Calculated properties

Calculations on HfZr₃N₄ (space group #166) (-1.5% axial strain in the [0001] direction) with PBEsol yield a volume of 12 Å^3/atom.

With LDA, we obtain for orthorhombic ZnSiN2 (space group Pna21) (-1% uniaxial strain along [001]) a volume of 10 Å^3/atom.

Calculations on ZrSiC2 (space group P63mc) (-2% biaxial strain in the (0001) plane) with optB88-vdW yield a volume of 13 Å^3/atom.

Calculations on Cd5HgS3Te3 (space group P3m1) (+2% biaxial strain in the (11-20) plane) with Stillinger-Weber (force field) yield a volume of 30 Å^3/atom.

With PBEsol, we obtain for RuCo₂Ni₂Si₁₀ (space group #107) (external pressure of 12 GPa) a volume of 12 Å^3/atom.

With MACE-MPA-0 (machine-learned potential), we obtain for TiMo2N3 (space group P-6m2) a volume of 10 Å^3/atom.

Experiment gives SnO2 (P42/mnm) a volume of 11.91 Å³/atom (diffraction). Calculations on fluorite-type tin dioxide (space group #225) with vdW-DF-cx yield a volume of 11 Å^3/atom.

Calculations on SnSiO4 (space group P2) (-1.5% uniaxial strain along [010]) with rigid-ion Morse (force field) yield a volume of 15 Å^3/atom.